Calculated properties

| Crystal | Space group | Case | Method | Remark | Result | experiment |
|---|---|---|---|---|---|---|
| ordered Sn0.3125Ge0.3125Si0.375 | Cm, #8 | +2.25% biaxial strain in the (001) plane | PBEsol | - | lattice constant a 28.61 Å; lattice constant b 4.198 Å; lattice constant c 7.105 Å; density 4.542 g/cm³; mean distance to the nearest neighbour 2.498 Å; shortest distance from Sn to its first shell of neighbours 2.578 Å | - |
| InB2N3 | P3m1, #156 | -3.6% uniaxial strain along [0001] | PBEsol | - | lattice constant a 2.874 Å; lattice constant c 14.26 Å; density 5.811 g/cm³; mean distance to the nearest neighbour 1.598 Å; shortest distance from B to its first shell of neighbours 1.437 Å; longest distance from B to its first shell of neighbours 1.729 Å | - |
| Nb3WNi4Si4 | Pm | -2.4% biaxial strain in the (001) plane, other dimensions held | LDA | - | density of states within about 0.4 eV of the Fermi level 0.553 states/eV per atom; energy relative to the unstrained cell 27.48 meV/atom; mean in-plane stress, positive in tension -15.18 GPa | - |
| antiperovskite Co3GaN | - | - | PBEsol | - | formation energy -0.27 eV per atom | - |
| AlInO3 | R3c, #161 | at 10 GPa | HSE06@PBE | - | computed smallest direct gap 4.032 eV | - |
| ordered Sc0.5Ga0.5N | R-3m, #166 | +1% biaxial strain in the (0001) plane, other dimensions held | LDA | - | computed smallest direct gap 2.857 eV | - |
| Eu2CrMnBi4 | Imm2 | - | PBE | - | largest spin moment on one atom 6.792 μB | - |
| ordered RbTa0.5Nb0.5O3 | Fm-3m, #225 | - | r²SCAN | - | bulk modulus 198 GPa | - |
| GdPd3P | P4/nmm, #129 | - | PBE+U | - | volume 17.9 Å³ per atom | - |
| Fe2Al3Si | Fd-3m, #227 | - | PBE | - | lattice constant a 10.75 Å | a = 10.806 Å (single crystal, single-crystal X-ray diffraction) |
| spinel CdIn2Se4 | - | - | PBE | - | shear modulus (Hill average) 16.32 GPa; Young's modulus (Hill average) 44.25 GPa; elastic constant C11 61.30 GPa; elastic constant C12 46.23 GPa; elastic constant C44 27.18 GPa; Poisson's ratio (Hill average) 0.356 | - |
| CaZnO2 | P3m1, #156 | - | PBEsol | - | volume 14.4 Å³ per atom | - |
| γ-TiAl | P4/mmm, #123 | - | EAM (force field) | - | elastic constant C44 27.49 GPa; Poisson's ratio (Hill average) 0.355; longitudinal speed of sound in a polycrystal 5.293 km/s; transverse speed of sound in a polycrystal 2.511 km/s; elastic Debye temperature 324.7 K | TiAl (γ, P4/mmm): Poisson's ratio 0.238 |
| Ti5NiBSi2 | Amm2, #38 | - | rSCAN | - | volume 13.7 Å³ per atom | - |
| Ta6WGe7 | C2/m | - | r²SCAN | - | volume 17.6 Å³ per atom | - |
| Hf2ZrSnO8 | P1 | +2.4% uniaxial strain along [001] | PBEsol | - | mean electron effective mass 1.37 electron masses | - |
| RbSb2 | Fd-3m, #227 | - | PBEsol | doubtful | formation energy -0.25 eV per atom | - |
| Pb5SeTe4 | I4/mmm | - | PET-OMAD-S (machine-learned potential) | - | formation energy -0.39 eV per atom | - |
| SbI3 | P63 | - | LDA | doubtful | computed smallest direct gap 1.192 eV | SbI3 (R-3): band gap 2.2 eV |
| TiO2-II | - | -0.75% biaxial strain in the (100) plane | GFN1-xTB (tight binding) | doubtful | mean electron effective mass 4.03 electron masses | unstrained TiO2 (anatase, I41/amd): electron mass 1 m_e (smallest effective mass, slightly oxygen-deficient) |
| Ni3CuAl2 | P-6m2, #187 | - | MACE-MPA-0 (machine-learned potential) | - | elastic constant C44 36.88 GPa; Poisson's ratio (Hill average) 0.325; longitudinal speed of sound in a polycrystal 5.954 km/s; transverse speed of sound in a polycrystal 3.033 km/s; elastic Debye temperature 443.0 K | - |
| Au4PbBi | F-43m, #216 | +1.6% biaxial strain in the (001) plane | MACE-MPA-0 (machine-learned potential) | - | volume 22.6 Å³ per atom | - |
| ordered Ga0.5Al0.5As0.25Sb0.75 | R3m, #160 | -2.25% uniaxial strain along [0001] | PBEsol | - | lowest optical phonon at the zone centre (negative if imaginary) 35.56 cm⁻¹ | - |
| Rh2P | Pnma, #62 | - | vdW-DF-C09 | - | computed band gap 0.00 eV | Rh2P (C1, Fm-3m): band gap 0 eV (a metal, no gap) |